## Zn2PI [P3m1]
DFT-LDA results
cell volume per atom: 23.7 A^3/atom

## rock-salt CrN [Fm3̄m]
MACE-MPA-0 (machine-learned potential) results
remark: not the ground state
cell volume per atom: 8.7 A^3/atom
observed: volume 8.92 Å³/atom (diffraction)

## GeO₄PbZn₂ [P4mm], superlattice with a 2 + 2 repeat
rev-vdW-DF2 results
cell volume per atom: 16.0 A^3/atom

## BiF₂LaTe₂ [P3m1], superlattice with a 1 + 1 repeat
PET-MAD-S 1.6 (machine-learned potential) results
cell volume per atom: 27.5 A^3/atom

## C₂Ru₆ScZr [P4/mmm], superlattice with a 2 + 2 repeat
SevenNet-0 (machine-learned potential) results
cell volume per atom: 13.7 A^3/atom

## Ba₂O₆SnTa [R3̄m], superlattice with a 2 + 2 repeat
MACE-MPA-0 (machine-learned potential) results
cell volume per atom: 15.4 A^3/atom

## Cd₄SSe₂Te [P3m1], superlattice with a 2 + 2 repeat
PBE+D3(BJ) results
cell volume per atom: 29.6 A^3/atom

## CoCu₂Ni [P3m1]
DFT (PBE) results
cell volume per atom: 11.4 A^3/atom

## alpha-cristobalite GaO₄P
DFT-LDA results
cell volume per atom: 13.3 A^3/atom
observed: volume 13.89 Å³/atom (diffraction)

## AgCl₂Na [P4/mmm], superlattice with a 3 + 3 repeat
DFT (PBEsol) results
cell volume per atom: 20.9 A^3/atom

## Ag₂BiLi₄Sb [P4̄m2], superlattice with a 2 + 2 repeat
r2SCAN meta-GGA results
cell volume per atom: 18.8 A^3/atom

## CPbSiSn [Pm], superlattice with a 2 + 2 repeat
PET-OMAD-S (machine-learned potential) results
cell volume per atom: 22.2 A^3/atom

## MoSSe [P6̄m2]
GFN1-xTB (tight binding) results
remark: doubtful: it relaxed to a cell whose proportions differ from the given one's by over 8%
cell volume per atom: 19.0 A^3/atom

## AlAsBSb [Pm], superlattice with a 1 + 1 repeat
PET-OMat-S (machine-learned potential) results
cell volume per atom: 21.3 A^3/atom

## C₄TaTiV₂ [P2/c], superlattice with a 2 + 2 repeat
DFT (PBE) results
cell volume per atom: 9.9 A^3/atom

## GeSiSn [Pmma], superlattice with a 1 + 1 repeat
RPBE results
cell volume per atom: 27.2 A^3/atom

## MgOSe [R3m]
DFT (PBEsol) results
cell volume per atom: 16.2 A^3/atom

## Al₂AsSb [R3m]
DFT (PBE) results
cell volume per atom: 26.8 A^3/atom

## Au₂Pd₃ [Immm]
MACE-MPA-0 (machine-learned potential) results
cell volume per atom: 16.5 A^3/atom

## BaSrO4 [P4/mmm], 1 + 1 superlattice
PBE+D3 results
cell volume per atom: 15.7 A^3/atom

## Mo₃Nb [P4/mmm]
r2SCAN meta-GGA results
cell volume per atom: 16.3 A^3/atom

## AlFe₄Zr [Pmma], superlattice with a 2 + 2 repeat
DFT (PBEsol) results
cell volume per atom: 12.9 A^3/atom

## Al [Fm-3m]
EAM (force field) results
cell volume per atom: 16.6 A^3/atom
observed: volume 16.60 Å³/atom (diffraction)

## AlBIn₂N₄ [P3m1], superlattice with a 1 + 1 repeat
DFT (PBE) results
cell volume per atom: 12.1 A^3/atom